MgZn$_2$O$_3$ (C2/m, #12); WC; calculated maximum bandgap in the neighbourhood of the Fermi energy 1.686 eV; calculated occupied-unoccupied gap 1.686 eV; vs experiment: MgZn2O3 (alloy, P63mc): band gap 3.99 eV (film, optical transmission)
Fe$_2$AlB$_2$ MAB phase; rSCAN; D(E) averaged from about 0.4 eV below to about 0.4 eV above E$_F$ 0.211 states/eV per atom; spin polarisation of the electronic states near the Fermi level 15.56 %; largest on-site spin moment 1.596 μB; vs experiment: ordered moment 1.19 μB (powder, for Fe, 2 K, saturation magnetization per Fe atom)
Al2CO (P-6m2); LDA (remark: doubtful: it includes the strain energy of another functional's geometry); formation energy per atom -1.40 eV/atom
beta-Si$_3$N$_4$(0001) surface, 5.9-Å-thick slab; PBE0@PBE; calculated bandgap energy 4.38 eV; vs experiment: bulk Si3N4 (amorphous): band gap 5.0 eV (298 K)
InAl2As2Sb (Imm2), neutral Al-on-As antisite (next to 2 Al and 2 In), 30-atom cell; r2SCAN; mean radial displacement of the defect's first coordination shell (positive outward) 0.034 angstrom; maximum host-atom displacement Δr$_{max}$ 0.144 angstrom
HfTa$_2$C$_3$ (P-3m1, #164), neutral hafnium vacancy (V$_{\mathrm{Hf}}$), 24-atom host supercell, chemical potentials taken from the elemental phases; MACE-MPA-0 (machine-learned potential); energy of formation 5.88 eV
fcc Pt(001) surface, 17.9-Å-thick slab; rVV10; workfunction 5.91 eV; vs experiment: Pt (Fm-3m): work function 5.32 eV (effective work function)
CdGa$_2$O$_4$ spinel, substitutional zinc impurity at the gallium site (Zn$_{\mathrm{Ga}}$), 1 out of 8; PET-OMat-S (machine-learned potential); substitution energy 2.46 eV